| Crystal | Space group | Case | lab value | Method | Remark | Result |
|---|---|---|---|---|---|---|
| open-framework silicon (Si24) | - | +3% biaxial strain in the (100) plane, other dimensions held | unstrained Si (phase not stated): electron mass = 0.19 m_e (smallest effective mass) | DFT (PBE) | - | mean electron mass 0.29 electron masses |
| rock-salt GeS | Fm-3m | - | GeS (Pnma): volume = 20.54 Å³/atom (diffraction) | PET-OMat-S (machine-learned potential) | - | volume 20 Å³ per atom |
| AgLaO2 | R-3m | +2% uniaxial strain along [0001], other dimensions held | - | PET-OMAD-S (machine-learned potential) | - | lowest optical phonon at the zone centre (negative if imaginary) 69.58 cm⁻¹ |
| Li2O | Fm-3m | +2% biaxial strain in the (111) plane | unstrained Li2O (Fm-3m): volume = 8.22 Å³/atom (diffraction) | DFT (PBE) | - | volume 9 Å³ per atom |
| Ni4PtCoFe2 | Pmmm | +2.25% shear strain between [100] and [010] | - | DFT (PBEsol) | - | density of states within about 0.2 eV of the Fermi level 0.648 states/eV per atom; spin polarisation near the Fermi level -46.70 %; largest spin moment on one atom 2.832 μB; energy relative to the unstrained cell 2.680 meV/atom; shear stress 3.403 GPa |
| hexagonal tungstic oxide | P6/mmm | +3% uniaxial strain along [1-100] | - | DFT (PBEsol) | doubtful | hole mass (harmonic mean over directions) 1.873 m_e; energy relative to the unstrained cell 14.57 meV/atom |
| ordered Sn0.1Si0.4Ge0.5 | R3m | - | - | PET-OMat-S (machine-learned potential) | - | lowest optical phonon at the zone centre (negative if imaginary) 40.20 cm⁻¹ |
| NiFe3 | Pm-3m | on the lattice of Fe3Pd | - | DFT (PBEsol) | - | net moment 2.2 μB per atom |
| ordered Sn0.5Ge0.5 | R-3m | +2.25% uniaxial strain along [11-20] | - | DFT (PBE) | - | volume 30 Å³ per atom |
| Al6PAs5 | P3m1 | - | - | PET-OMat-S (machine-learned potential) | - | shear modulus (Hill average) 40.89 GPa; Young's modulus (Hill average) 102.6 GPa; elastic constant C11 131.3 GPa; elastic constant C12 43.00 GPa; elastic constant C13 34.23 GPa; elastic constant C33 140.7 GPa |
| Ta5CN4 | R-3m | at 4.5 GPa | - | LAK | - | density of states within about 0.2 eV of the Fermi level 0.348 states/eV per atom |
| Sb2B3N5 | R3m | - | - | r2SCAN meta-GGA | - | volume 10 Å³ per atom |
| MgNiFe4O8 | R3m | - | - | SCAN | - | largest spin moment on one atom 4.084 μB |
| W2S3Te | P3m1 | - | - | PBE+D3(BJ) | - | density 8.684 g/cm³; mean distance to the nearest neighbour 2.465 Å; lattice constant a 3.231 Å; lattice constant c 12.51 Å; mean distance from the W site to its 6 nearest neighbours 2.490 Å |
| Zr2PbBaO6 | P4/mmm | - | - | HSE06@PBE | - | theoretical smallest direct gap 5.001 eV |
| delta-titanium dihydride | - | -2.25% biaxial strain in the (110) plane | - | WC | doubtful | mean Fermi velocity 2.042 10⁵ m/s |